First-principles data

* Ti2Pt9Cu (space group P4/mmm): DFT-r2SCAN rigidity modulus 98.0 GPa, elastic modulus (E) 260 GPa, ν 0.33, ρ_calc 17.9 g/cm^3, bulk modulus 251 GPa, universal anisotropy index A^U 0.24
* In2Hf6S (space group No. 225): DFT-r2SCAN rigidity modulus 52.3 GPa, elastic modulus (E) 136 GPa, ν 0.30, ρ_calc 11.4 g/cm^3, bulk modulus 114 GPa, universal anisotropy index A^U 0.11
* Zr4HfSc3N8 (space group No. 166): DFT-r2SCAN rigidity modulus 176 GPa, elastic modulus (E) 427 GPa, ν 0.21, ρ_calc 7.00 g/cm^3, bulk modulus 246 GPa, universal anisotropy index A^U 0.05
* TiRh2Pt (space group P4/mmm): DFT-r2SCAN rigidity modulus 151 GPa, elastic modulus (E) 379 GPa, ν 0.26, ρ_calc 13.1 g/cm^3, bulk modulus 259 GPa, universal anisotropy index A^U 0.34
* ordered BaAg2Sb1.5As0.5 (space group No. 115): r2SCAN+rVV10 rigidity modulus 19.8 GPa, elastic modulus (E) 53.5 GPa, ν 0.35, ρ_calc 7.35 g/cm^3, bulk modulus 61.3 GPa, universal anisotropy index A^U 0.54
* ZrNbMo2 (space group P4/mmm): DFT-r2SCAN rigidity modulus 37.6 GPa, elastic modulus (E) 105 GPa, ν 0.40, ρ_calc 8.88 g/cm^3, bulk modulus 180 GPa, universal anisotropy index A^U 1.6
* ordered SrGe0.5Si0.5 (space group No. 38): DFT-r2SCAN rigidity modulus 32.5 GPa, elastic modulus (E) 78.4 GPa, ν 0.21, ρ_calc 4.06 g/cm^3, bulk modulus 44.3 GPa, universal anisotropy index A^U 0.22
* Cu3MgSc2 (space group No. 164): DFT-r2SCAN rigidity modulus 42.9 GPa, elastic modulus (E) 111 GPa, ν 0.29, ρ_calc 5.16 g/cm^3, bulk modulus 89.3 GPa, universal anisotropy index A^U 0.41
* HgAg4Cl7 (space group No. 2): r2SCAN+rVV10 rigidity modulus 9.3 GPa, elastic modulus (E) 25.4 GPa, ν 0.37, ρ_calc 5.33 g/cm^3, bulk modulus 31.9 GPa, universal anisotropy index A^U 0.42
* Al2MgY3 (space group No. 164): DFT-r2SCAN rigidity modulus 38.4 GPa, elastic modulus (E) 94.8 GPa, ν 0.23, ρ_calc 3.90 g/cm^3, bulk modulus 59.4 GPa, universal anisotropy index A^U 2.6
* aluminum vanadate (AlVO4) (space group No. 30): DFT-r2SCAN rigidity modulus 96.8 GPa, elastic modulus (E) 252 GPa, ν 0.30, ρ_calc 4.27 g/cm^3, bulk modulus 213 GPa, universal anisotropy index A^U 1.2
* MgCa8 (space group No. 139): DFT-r2SCAN rigidity modulus 9.8 GPa, elastic modulus (E) 25.1 GPa, ν 0.28, ρ_calc 1.58 g/cm^3, bulk modulus 18.8 GPa, universal anisotropy index A^U 4.2
* C6H4BCl3N2Se (space group C2/m): r2SCAN+rVV10 rigidity modulus 4.7 GPa, elastic modulus (E) 12.6 GPa, ν 0.33, ρ_calc 2.09 g/cm^3, bulk modulus 11.8 GPa, universal anisotropy index A^U 7.6
* ordered Hf0.5Zr0.5Pt2Al (space group No. 187): DFT-r2SCAN rigidity modulus 75.9 GPa, elastic modulus (E) 202 GPa, ν 0.33, ρ_calc 13.4 g/cm^3, bulk modulus 196 GPa, universal anisotropy index A^U 0.13
* Zn2Ba3Si2 (space group No. 12): DFT-r2SCAN rigidity modulus 12.8 GPa, elastic modulus (E) 33.4 GPa, ν 0.30, ρ_calc 4.65 g/cm^3, bulk modulus 27.4 GPa, universal anisotropy index A^U 0.98
* Fe2Mn7Zr3 (space group No. 166): DFT-r2SCAN rigidity modulus 70.4 GPa, elastic modulus (E) 167 GPa, ν 0.19, ρ_calc 6.96 g/cm^3, bulk modulus 89.4 GPa, universal anisotropy index A^U 0.04
* KCrVCl6 (space group P-31c): r2SCAN+U+rVV10 rigidity modulus 11.6 GPa, elastic modulus (E) 30.0 GPa, ν 0.29, ρ_calc 2.53 g/cm^3, bulk modulus 21.2 GPa, universal anisotropy index A^U 1.5
* MnCaF5 (space group No. 15): r2SCAN+U rigidity modulus 26.5 GPa, elastic modulus (E) 71.0 GPa, ν 0.34, ρ_calc 3.11 g/cm^3, bulk modulus 74.6 GPa, universal anisotropy index A^U 5.0
* La4Mg3Ag (space group P4/mmm): DFT-r2SCAN rigidity modulus 19.5 GPa, elastic modulus (E) 50.0 GPa, ν 0.28, ρ_calc 5.02 g/cm^3, bulk modulus 37.8 GPa, universal anisotropy index A^U 2.0
* NiCu2F5 (space group No. 63): r2SCAN+U rigidity modulus 19.6 GPa, elastic modulus (E) 54.3 GPa, ν 0.38, ρ_calc 4.55 g/cm^3, bulk modulus 73.9 GPa, universal anisotropy index A^U 2.0
* ruthenium(III) bromide (RuBr3) (space group No. 59): r2SCAN+rVV10 rigidity modulus 10.1 GPa, elastic modulus (E) 25.7 GPa, ν 0.28, ρ_calc 5.35 g/cm^3, bulk modulus 16.6 GPa, universal anisotropy index A^U 4.3; vs experimental value: density = 5.42 g/cm³ (single crystal, directly measured density), bulk modulus = 14 GPa (beta, chain structure with Ru-Ru dimers, 300 K, high-pressure synchrotron powder XRD)
* MgCu8In3 (space group R3m): DFT-r2SCAN rigidity modulus 49.4 GPa, elastic modulus (E) 130 GPa, ν 0.31, ρ_calc 8.42 g/cm^3, bulk modulus 117 GPa, universal anisotropy index A^U 0.17
* AlAgSi2O6 (space group No. 15): DFT-r2SCAN rigidity modulus 21.2 GPa, elastic modulus (E) 56.3 GPa, ν 0.33, ρ_calc 3.65 g/cm^3, bulk modulus 39.5 GPa, universal anisotropy index A^U 8.7
* Cu2Bi2O2TeS (space group No. 99): DFT-r2SCAN rigidity modulus 32.1 GPa, elastic modulus (E) 84.9 GPa, ν 0.32, ρ_calc 8.57 g/cm^3, bulk modulus 78.8 GPa, universal anisotropy index A^U 0.52